In the lab, unstrained Al1 O4 W1 (C2/m) shows a volume of 9.78 Å³/atom (diffraction).
Task: estimate the HSE06 result for Al1 O4 W1 (Cmmm) ((010) plane strained biaxially by +2.4%).
Answer: volume 10.2 A^3/atom

Task: estimate the r2SCAN result for HfZrPb (P4/nmm).
Answer: crystallographic density Dx 11.25 g/cm^3, nearest-neighbor distance averaged over all atoms 2.985 Å, lattice constant a 4.192 Å, lattice parameter c 8.010 Å and mean bond length between the Pb site and its 9 nearest neighbours 3.036 Å

Q: What does PBEsol give for In1 Ru3 Ti2 (P4/mmm) (remark: without LO-TO splitting)?
A: The top zone-centre optical mode is 339 1/cm.

Task: estimate the r2SCAN result for Ga5 La1 Ni1 (P4/mmm).
Answer: formation enthalpy -0.44 eV per atom

Q: What does r2SCAN give for Ag1 I1 Pb1 Se1 (R3m)?
A: The volume is 29.4 A^3/atom.

Q: What does r2SCAN give for O3 Sc1 V1 (R3c)?
A: The crystallographic density Dx is 4.429 g/cm^3, the nearest-neighbor distance averaged over all atoms is 1.997 Å, the lattice constant a is 5.180 Å, the lattice parameter c is 13.93 Å, the mean bond length at the V site for 6-fold coordination is 2.027 Å and the mean bond length at the Sc site for 6-fold coordination is 2.124 Å.

Q: What does PBEsol give for As4 Sn3 (I-43d)?
A: The volume is 26.4 A^3/atom.

Task: estimate the PBEsol+D3(BJ) result for NaLiTe (P4/nmm).
Answer: hole eff. mass (directional harmonic avg.) 0.442 m0

Q: What does LDA give for As2 Ba1 Hf1 O8 (C2/m) (remark: doubtful)?
A: The conduction-band effective mass is 0.88 m0.

Task: estimate the PBEsol result for BaLaZn2Sn2 (P-3m1).
Answer: Poisson's ratio (Hill) 0.237, speed of sound (longitudinal, polycrystalline) 3.833 km/s, shear sound speed (polycrystalline) 2.250 km/s and Debye temperature from elastic constants 245.0 K

Task: estimate the r2SCAN result for B1 Hf2 Ni2 Rh3 Ti1 (Amm2).
Answer: formation enthalpy -0.79 eV per atom

Q: What does r2SCAN give for ZrAuIn (Cmcm)?
A: The crystallographic density Dx is 10.93 g/cm^3, the nearest-neighbor distance averaged over all atoms is 2.895 Å, the lattice constant a is 4.543 Å, the lattice constant b is 12.20 Å, the lattice parameter c is 4.417 Å and the minimum nearest-neighbour distance for Au is 2.891 Å.

Q: What does r2SCAN+SOC give for Ge2 Si1 Sn2 (R3m) (at 2 GPa)?
A: The N(E) within ~0.2 eV of EF is 0.084 states/eV per atom.

Task: estimate the r2SCAN result for PtBr2 (P21/c).
Answer: highest Γ-point phonon frequency of the simulation cell 242.2 1/cm

Q: What does r2SCAN give for MgCd3SSe3 (R3m) (-1% biaxial strain in the (0001) plane) (remark: without LO-TO splitting)?
A: The top zone-centre optical mode is 311 1/cm.

Q: What does PBEsol give for Au1 Na1 P2 (Cm) (remark: doubtful)?
A: The lowest zone-center optical phonon frequency (negative if imaginary) is 96.40 1/cm.